Calculated properties

At the PBEsol+DMFT level, Mg substituting for In (site 1 of 2) in MnPt12In3 in P4/mmm (1 in 6) shows a long-time d-shell moment in the paramagnet (maximum over sites) of 3.909 Bohr magnetons and a largest equal-time local magnetic moment of any d shell of 4.018 Bohr magnetons.
At the WC level, NaLi5Te2F2 in I4/mmm, No. 139 shows a polycrystalline shear wave velocity of 2.893 km s⁻¹ and a Debye temperature Θ_D from the average sound velocity of 379.4 K.
According to DFT-PBEsol, the (100) surface of CrNi4 in I4/m (8.3 Å film) (remark: doubtful) has a workfunction of 4.85 eV.
According to DFT (r2SCAN), a Bi dopant on a Nb site (Bi(Nb)) in Rb2NbCl6 in Fm-3m, No. 225 (1 in every 4 substituted) (remark: doubtful: the average over energy may be far from the value at the Fermi level itself, and can even change the other way) has an electronic DOS in a window of about ±0.4 eV centered on the Fermi energy of 0.627 states/eV per atom.
According to BLYP, Ga substituting for Zn (6-fold site) in TaZn2 in P63/mmc (12.5% Ga) has an electronic DOS in a window of about ±0.4 eV centered on the Fermi energy of 0.417 states/eV per atom.
At the DFT-PBEsol level, Cs3RbAu2Sb2 in Pm, No. 6 shows a computed maximum gap around the Fermi energy of 0.952 eV and a computed energy of the lowest unoccupied state relative to the highest occupied state of 0.952 eV.
Experiment gives Bi0.5Y0.5VO4 (alloy, I41/amd) a band gap of 2.7 eV (diffuse reflectance onset). At the hybrid DFT (HSE06) level, YBiV2O8 in I-4m2, No. 119 shows a computed maximum gap around the Fermi energy of 4.177 eV and a computed energy of the lowest unoccupied state relative to the highest occupied state of 4.177 eV.
At the DFT-PBEsol level, Ga2Al5SiP2Sb6 in Cm (close pair) shows a computed energy of the lowest unoccupied state relative to the highest occupied state of 0.000 eV.
At the DFT (r2SCAN) level, In2Ga7BN10 in P1, No. 1 shows a mean interatomic distance between boron and its 4 nearest neighbouring atoms of 1.659 Å.
According to hybrid DFT (HSE06), a thin film exposing the (10-10) face of Sr2LaAg6 (~14 Å thick ({11-20} of the parent hexagonal lattice), outermost Ag replaced by Cd) has a computed band gap of 0.00 eV.
According to DFT (r2SCAN), a neutral Al-on-Ni antisite defect (Al(Ni)) in FeCoNiAl in F-43m, No. 216 (32-atom supercell) has an electronic DOS in a window of about ±0.4 eV centered on the Fermi energy of 0.632 states/eV per atom, a degree of spin polarisation around E_F of -58.46 %, a total spin magnetic moment of the cell of 41.6 Bohr magnetons and a largest local spin magnetic moment μ_spin of 3.181 Bohr magnetons.
At the DFT (r2SCAN) level, MnNiCu2 in I-4m2 shows a formation enthalpy of -0.09 eV/atom.
At the r2SCAN+D4 level, a neutral Cs vacancy (V(Cs)) in CsNaHgTe2 in C2/m, No. 12 (30-atom supercell) shows a total spin magnetic moment of the cell of 0.977 Bohr magnetons and a largest local spin magnetic moment μ_spin of 0.082 Bohr magnetons.
At the hybrid DFT (HSE06) level, a neutral Rb vacancy (V(Rb)) (16-fold site) in Rb4Au2O in C2/m, No. 12 (35-atom supercell) (remark: doubtful) shows a computed maximum gap around the Fermi energy of 0.564 eV.
At the HSE03 level, a thin film exposing the (110) face of Sc4Ru3Si (thickness: approx. 9 Å, indexing: ordered cell, substitution: Os for outermost Ru) shows a computed band gap of 0.00 eV.
According to DFT-PBEsol, Na5AuBr3Cl in Cm, No. 8 has a formation enthalpy of -1.35 eV/atom.
At the DFT (LDA) level, Au7Ag5 in C2/m, No. 12 (remark: doubtful: it includes the strain energy of another functional's geometry) shows a formation enthalpy of -0.02 eV/atom.
According to hybrid DFT (HSE06), the SrPd2Si2 (100) surface in I4/mmm, No. 139 (thickness t = 6.4 Å) has a computed band gap of 0.00 eV.
According to M06-SX, Zr3GeO8 in I-42m, No. 121 has a computed maximum gap around the Fermi energy of 6.357 eV and a computed energy of the lowest unoccupied state relative to the highest occupied state of 6.357 eV.
According to DFT-PBEsol, Hf2TiVN4 in R-3m, No. 166 has a C33 of 479.0 GPa, a C44 of 212.5 GPa, a Hill-averaged Poisson ratio of 0.246, a v_L (polycrystal) of 7.046 km s⁻¹, a polycrystalline shear wave velocity of 4.088 km s⁻¹ and a Debye temperature Θ_D from the average sound velocity of 622.9 K.
At the hybrid DFT (HSE06) level, a Na dopant on a Sr site (Na(Sr)) in SrAg2S2 in Fddd, No. 70 (1 in every 6 substituted) (remark: doubtful: it includes the strain energy of another functional's geometry) shows a substitution energy E_sub of 3.91 eV.
At the r2SCAN+rVV10 level, Co2AsTe2 in P63/mmc shows a formation enthalpy of -0.18 eV/atom.
At the DFT-PBEsol level, a Cd dopant on a Ti site (Cd(Ti)) in L12 TiPt3 in Pm-3m, No. 221 (1 in every 8 substituted) (remark: doubtful) shows a substitution energy E_sub of 1.59 eV.
At the DFT (r2SCAN) level, the TiNiSi-type MnCoGe (010) surface (thickness t = 5.6 Å) (remark: doubtful) shows an electronic DOS in a window of about ±0.2 eV centered on the Fermi energy of 0.494 states/eV per atom and a degree of spin polarisation around E_F of 2.54 %.
According to DFT-PBEsol, neutral F in an interstitial position (F(i)) in InAlP2 in Cm, No. 8 (36-atom supercell, elemental reference states) has a formation energy E_f of -2.17 eV.
According to DFT (r2SCAN), a Zr dopant on a W site (Zr(W)) (11-fold site) in WAl3 in C2/m, No. 12 (6.25% Zr doping) has an electronic DOS in a window of about ±0.4 eV centered on the Fermi energy of 0.219 states/eV per atom.
At the CAM-B3LYP level, CdHg7Te8 in Cm shows a computed maximum gap around the Fermi energy of 2.066 eV and a computed energy of the lowest unoccupied state relative to the highest occupied state of 2.066 eV.
According to DFT-PBEsol, a neutral Ag-on-Cu antisite (4-fold site) in Sr2AgCu3As4 in P-4m2 (30-atom cell, from the pure elements) has a formation energy E_f of -0.09 eV.
At the DFT (r2SCAN) level, BaSrPbF6 in Imm2, No. 44 shows a formation enthalpy of -3.68 eV/atom.
At the hybrid DFT (HSE06) level, the WMo9 (110) surface in P4/mmm, No. 123 (thickness t = 8.9 Å) shows a workfunction of 4.68 eV.
According to hybrid DFT (HSE06), Co5InRhNi in Pm, No. 6 (remark: doubtful: it includes the strain energy of another functional's geometry) has an excess enthalpy over a mechanical mixture of R3m Co5In2Ni and R3m Co5Rh2Ni of -128.6 meV/atom.
According to DFT (r2SCAN), Au substituting for Zn in Ba2ZnAl2 in C2/m (1 in 7) has an electronic DOS in a window of about ±0.4 eV centered on the Fermi energy of 0.722 states/eV per atom.